* AgCuSn in Imm2: PBEsol Poisson's ratio from the Hill-averaged bulk and shear moduli 0.418, longitudinal wave velocity of the polycrystalline aggregate 3.607 km/s, transverse elastic wave velocity in the polycrystal 1.356 km/s, Debye temperature from elastic constants 177.3 K
* Zr2VAl3 in R-3m, uniaxial strain ε = -2.4% along [0001]: PET-OMat-S (machine-learned potential) lowest ω_opt(Γ) (< 0 if imaginary) 119.3 cm-1
* BaSrBi2O2Te3 in Cm: HSE12s calculated Eg (direct) 1.669 eV
* Zr2CO in R3m: OFR2 ΔEf -1.88 eV atom⁻¹
* Ta2NiIrPt2Zn2 in C222, biaxially strained by -0.8% in the (001) plane: CHGNet 0.3.0 (machine-learned potential) E(ε) − E(0) 1.050 meV/atom, direction-averaged in-plane stress σip (positive for tension) -1.352 GPa
* Ga7NAs6 in I-4m2: HSE06 CBM effective mass 0.07 m_0
* C40 vanadium disilicide: HSE06 lowest ω_opt(Γ) (< 0 if imaginary) 167.0 cm-1
* K2AuP in Cmcm: LDA G_VRH 13.63 GPa, Young's modulus (Voigt–Reuss–Hill average) 35.57 GPa, Poisson's ratio from the Hill-averaged bulk and shear moduli 0.305, longitudinal wave velocity of the polycrystalline aggregate 3.135 km/s, transverse elastic wave velocity in the polycrystal 1.662 km/s
* In2Al2NP3 in Amm2: r2SCAN mass density 4.047 g/cm³, mean distance to the closest neighbouring atom 2.221 angstrom, a-axis lattice constant 3.893 angstrom, lattice constant b 7.635 angstrom, unit-cell parameter c 10.78 angstrom, average of the 4 shortest interatomic distances from the P site 2.436 angstrom
* HfZrSi in Ima2: PET-OMat-S (machine-learned potential) G_VRH 88.34 GPa, Young's modulus (Voigt–Reuss–Hill average) 215.8 GPa, Poisson's ratio from the Hill-averaged bulk and shear moduli 0.221, longitudinal wave velocity of the polycrystalline aggregate 5.351 km/s, transverse elastic wave velocity in the polycrystal 3.201 km/s, Debye temperature from elastic constants 394.4 K
* YInSc2Al2N6 in Cm, applied [001]–[010] shear of +3%: r2SCAN calculated E_gap 1.48 eV
* cubic spinel trigermanium tetranitride, +3% [111] uniaxial strain, lateral dimensions fixed: r2SCAN mean distance to the closest neighbouring atom 1.940 angstrom, shortest center-to-vertex distance in the Ge coordination polyhedron 1.905 angstrom, distance from germanium to the furthest atom in its first coordination sphere 2.010 angstrom
* Cu2HgBrCl2I in P1, biaxially strained by -0.8% in the (001) plane: r2SCAN E(ε) − E(0) 0.232 meV/atom, direction-averaged in-plane stress σip (positive for tension) -0.170 GPa
* ordered Mg0.75Cd0.25O in Pmm2: optB86b-vdW (remark: doubtful: it includes the strain energy of another functional's geometry) ΔEf -2.40 eV atom⁻¹
* BaGeAs2O8 in C2/m, biaxially strained by -0.5% in the (001) plane: HSE06+BSE binding energy of the first direct exciton 0.726 eV, lowest dipole-allowed exciton energy 4.529 eV, real part of the complex refractive index at 589 nm with excitonic effects 1.845
* digallium pentatelluride in I4/m: PBEsol calculated Eg (direct) 0.754 eV [expt.: Ga2Te5 (I4/m): smallest direct gap 1.36 eV (film, optical absorption corrected for scattering)]
* Tl2NaInF6 in I4/m: r2SCAN calculated Eg (direct) 4.693 eV
* zinc-blende lead sulphide: r2SCAN Γ-point frequency of the computational cell's topmost phonon branch 225.5 cm-1
* Ru2AgGa4 in I4/mmm: PBEsol volume per atom 15.5 Å³/atom
* NiAlAs in F-43m: PBEsol ΔEf -0.46 eV atom⁻¹
* HfSnS3Se in Pm, on the lattice of TiSnS3Se: LDA calculated E_gap 0.00 eV
* ZrTiMoPd in F-43m: PBEsol stiffness matrix element C44 65.06 GPa, Drude ħω_p (rms average over x, y and z) 3.615 eV, directionally averaged resistivity–mean free path product 16.41 10⁻¹⁶ Ω m², Poisson's ratio from the Hill-averaged bulk and shear moduli 0.323, longitudinal wave velocity of the polycrystalline aggregate 5.581 km/s, transverse elastic wave velocity in the polycrystal 2.856 km/s
* ZnPtAl5 in P4/mmm: MACE-MPA-0 (machine-learned potential) volume per atom 17.0 Å³/atom
* Be2Cd3STe4 in R3m: PET-OMAD-S (machine-learned potential) stiffness matrix element C11 -168.7 GPa, stiffness matrix element C12 263.2 GPa, stiffness matrix element C13 33.86 GPa, stiffness matrix element C33 106.1 GPa, stiffness matrix element C44 8.53 GPa
* Hf3SSe4Te in P3m1: LAK calculated E_gap 0.00 eV
* lead metastannate in R-3: MACE-MPA-0 (machine-learned potential) (remark: doubtful: it relaxed to a cell whose proportions differ from the given one's by over 8%) ΔEf -1.61 eV atom⁻¹
* Sc2C in P-3m1, -0.5% biaxial strain in the (0001) plane: HSE06 (remark: without LO-TO splitting) highest phonon wavenumber at q = 0 (without LO–TO splitting) 483 cm-1
* ordered Mg0.5Zn0.5O in P-6m2, under 8 GPa pressure: r2SCAN a-axis lattice constant 3.418 angstrom, unit-cell parameter c 4.204 angstrom, mass density 4.752 g/cm³, mean distance to the closest neighbouring atom 1.973 angstrom, shortest center-to-vertex distance in the O coordination polyhedron 1.973 angstrom, distance from oxygen to the furthest atom in its first coordination sphere 2.102 angstrom
* Ta2Se in P4/nmm, -2.4% [110] uniaxial strain, lateral dimensions fixed: r²SCAN+rVV10 average DOS within approximately ±0.2 eV of the Fermi level 0.601 states/eV per atom
* HfRuNiAl in F-43m: PBEsol volume per atom 14.4 Å³/atom
* ordered Cs0.5Rb0.25K0.25F in P2/m: HSE12s calculated E_gap 7.89 eV
* Sn2AlNbO6 in Pmm2: HSE06 volume per atom 12.8 Å³/atom